Computed values

With AM05, we obtain for Mn$_{2}$CoGa in #216 a total magnetic moment per atom of 1.69 μB/atom. Experiment gives Mn2CoGa (F-43m) a saturation moment per atom of 0.495 μB (polycrystal, 5 K, SQUID).
With r²SCAN, we obtain for CdPtSn2O6 in Cmmm (at 1.5 GPa) (remark: without LO-TO splitting) a highest-frequency Γ mode without LO–TO splitting of 735 cm^-1.